SevenNet-0 (machine-learned potential) run on Hg3Zn3Se4Te2 [P3m1] finished: volume per atom = 29.0 Å³/atom
r2SCAN meta-GGA run on In3Al2P5 [C2/m], -1.2% biaxial strain in the (001) plane finished: volume per atom = 18.6 Å³/atom
HSE06 hybrid DFT run on Mg8SeTe7 [Fmm2] finished: volume per atom = 32.6 Å³/atom
r2SCAN+rVV10 run on Hf3Zr3FeSb2 [P-62m] finished: volume per atom = 20.7 Å³/atom
r2SCAN+D3(BJ)+SOC run on C28H10F8S4 [P21/c] finished: volume per atom = 11.3 Å³/atom; vs measured: volume 11.56 Å³/atom (153 K, diffraction)
MACE-MPA-0 (machine-learned potential) run on HfZrVN2 [Cm] finished: volume per atom = 12.9 Å³/atom
PET-MAD-S 1.6 (machine-learned potential) run on Ca3ScAu4 [P4/mmm], -1.5% biaxial strain in the (001) plane finished: volume per atom = 22.1 Å³/atom
HSE06+D3(BJ) run on C17H10N5O8Te4 [P-1] (remark: doubtful: the cell isn't fully relaxed) finished: volume per atom = 12.8 Å³/atom
r2SCAN meta-GGA run on CaCoAgSi2 [I-4m2] finished: volume per atom = 17.1 Å³/atom
MEAM (force field) run on A15 V3Pt [Pm-3n], -1% biaxial strain in the (001) plane finished: volume per atom = 13.9 Å³/atom; vs measured: unstrained V3Pt (Pm-3n): volume 13.89 Å³/atom (diffraction)
SevenNet-0 (machine-learned potential) run on Li2MgBr4 [Cmmm], +1.6% uniaxial strain along [010] finished: volume per atom = 24.5 Å³/atom
DFT (PBEsol) run on Cd4Mg3S2Se5 [R3m], +2.4% biaxial strain in the (11-20) plane finished: volume per atom = 21.3 Å³/atom
MACE-MPA-0 (machine-learned potential) run on KAlSe2 [I4/mcm], -2.4% biaxial strain in the (001) plane finished: volume per atom = 26.0 Å³/atom
GFN1-xTB (tight binding) run on SnSi7 [P-4m2] finished: volume per atom = 23.0 Å³/atom
HSE06 hybrid DFT run on Ag3NbSeTe3 [R3m], Cm order with 50% unlike pairs finished: volume per atom = 33.2 Å³/atom
DFT (PBEsol) run on Ni4CuSe8 [F-43m] finished: volume per atom = 18.5 Å³/atom
PET-MAD-S 1.6 (machine-learned potential) run on SnC8Si3 [P3m1] finished: volume per atom = 9.7 Å³/atom
DFT-LDA run on SiSn [Cm], -1% biaxial strain in the (001) plane finished: volume per atom = 27.6 Å³/atom
BEEF-vdW run on PtBiS [P213] finished: volume per atom = 22.4 Å³/atom
DFT-LDA run on YRu3AlSn [P63/mmc] finished: volume per atom = 17.6 Å³/atom
r2SCAN meta-GGA run on Fe5Mn3 [I4/mmm] (remark: doubtful) finished: volume per atom = 13.0 Å³/atom
r2SCAN+rVV10 run on Cs2NiF5 [P4/mmm] finished: volume per atom = 20.2 Å³/atom
r2SCAN meta-GGA run on ScFeMo4 [C2/m] finished: volume per atom = 15.9 Å³/atom
DFT (PBEsol) run on Gd2S3-type yttrium oxide [Pnma], at 7.5 GPa finished: volume per atom = 12.0 Å³/atom; vs measured: Y2O3 (Ia-3) at ambient pressure: volume 15.07 Å³/atom (298 K, diffraction)
r2SCAN meta-GGA run on RbKCdO2 [I4mm], +3% biaxial strain in the (001) plane finished: volume per atom = 24.0 Å³/atom
SevenNet-l3i5 (machine-learned potential) run on BaSrZnP2 [Cmc21] finished: volume per atom = 27.4 Å³/atom
r2SCAN meta-GGA run on CeAg3Bi2 [P-3m1] finished: volume per atom = 24.8 Å³/atom
r2SCAN meta-GGA run on VGa2O4 [Imma] finished: volume per atom = 10.6 Å³/atom
r2SCAN+rVV10 run on C10H7F2N3O [P-1], at 1.5 GPa finished: volume per atom = 9.0 Å³/atom; vs measured: C10H7F2N3O (P-1) at ambient pressure: volume 10.66 Å³/atom (294 K, diffraction)
DFT (PBEsol) run on MnCo5Ga6 [Immm] finished: volume per atom = 11.6 Å³/atom
HSE06 hybrid DFT run on SrZnBiF [P4/nmm], +1.5% biaxial strain in the (001) plane finished: volume per atom = 23.4 Å³/atom
DFT (PBEsol) run on strontium metasilicate [Pm-3m], -0.5% biaxial strain in the (001) plane finished: volume per atom = 9.7 Å³/atom; vs measured: unstrained SrSiO3 (C2/c): volume 14.92 Å³/atom (293 K, diffraction)